Calculated properties

When Cu3S2Te2V [Cmm2] is calculated with SCAN, the calculated minimum direct band gap is 1.084 eV.

When F6NaScSr [P312] is calculated with DD-r²SCANH, the calculated minimum direct band gap is 13.09 eV.

When Fr2H6Pd [Fm-3m] is calculated with RS-DDH, the calculated minimum direct band gap is 5.808 eV.

We ran r²SCAN on Ca2HfOS3 [Immm] and found that its calculated minimum direct band gap is 1.820 eV.

When Al2InNP2 [Imm2] is calculated with MN15, the calculated minimum direct band gap is 3.168 eV.

We ran HSE on As2Ga2InP [Cm] and found that its calculated minimum direct band gap is 1.179 eV and its orientationally averaged effective hole mass (harmonic average) is 0.155 m0.

We ran AM05 on wolframite-type scandium orthotantalate [P2/c] and found that its calculated minimum direct band gap is 4.103 eV.

We ran DD-r²SCANH on KNbO3 [R-3] and found that its calculated minimum direct band gap is 6.942 eV.

When ZnIn2HfO6 [R3] is calculated with HISS, the calculated minimum direct band gap is 4.977 eV.

When CaO8SeZr2 [Cmmm] is calculated with HSE, the calculated minimum direct band gap is 3.555 eV.

We ran r²SCAN+SOC on Ag2PRbS4 [I-42m] (using the Na2RbPS4 cell parameters) and found that its calculated minimum direct band gap is 2.275 eV.

We ran HSE on MgWS4 [P2/c] and found that its calculated minimum direct band gap is 0.464 eV and its orientationally averaged effective hole mass (harmonic average) is 0.489 m0.

When BaO8P2Ti [P-3m1] is calculated with LDA+U, the calculated minimum direct band gap is 2.607 eV.

When ordered Mg0.5Zn0.5Se [P-4m2] (under +2.25% shear between [100] and [001]) is calculated with DD-r²SCANH, the calculated minimum direct band gap is 3.356 eV.

We ran rSCAN on Al2MgSe4 [I422] and found that its calculated minimum direct band gap is 1.407 eV.

When BrFOSn2 [Cmme] (under +3.6% shear between [010] and [001]) is calculated with HSE, the calculated minimum direct band gap is 2.679 eV.

We ran HSE on MgHg2ZnSe4 [R3m] (+0.8% uniaxial strain along [0001]) and found that its calculated minimum direct band gap is 0.919 eV.

When ordered AlP0.25As0.75 [Amm2] (external pressure of 6 GPa) is calculated with GGA-PBEsol, the calculated minimum direct band gap is 1.153 eV.

When F3SSe2Y3 [R32] is calculated with DSH+SOC, the calculated minimum direct band gap is 2.807 eV.

When orthorhombic LaScO3 [Pnma] (+2.4% uniaxial strain along [010], other dimensions held) is calculated with evGW0@r²SCAN, the calculated minimum direct band gap is 7.078 eV. In experiments on unstrained LaScO3 (Pnma), the band gap is 6.0 eV (onset of optical conductivity).

We ran HSE on ordered Ga0.75Al0.25As [Amm2] and found that its calculated minimum direct band gap is 1.577 eV. As measured, Ga0.75Al0.25As (alloy, F-43m) has a band gap of 1.81 eV (film, 300 K, direct, reflectivity).

We ran HSE on scheelite-type lutetium vanadate [I41/a] and found that its calculated minimum direct band gap is 4.331 eV. When LuVO4 (I41/amd) is measured, the band gap is 3.8 eV (single crystal).

When TaIrSn [F-43m] is calculated with GW (G₀W₀@PBEsol), the calculated minimum direct band gap is 2.131 eV. In the lab, it shows a smallest direct gap of 2.4 eV (powder, diffuse reflectance).

When IrPTe [Pca21] is calculated with GGA-PBEsol, the calculated minimum direct band gap is 1.317 eV.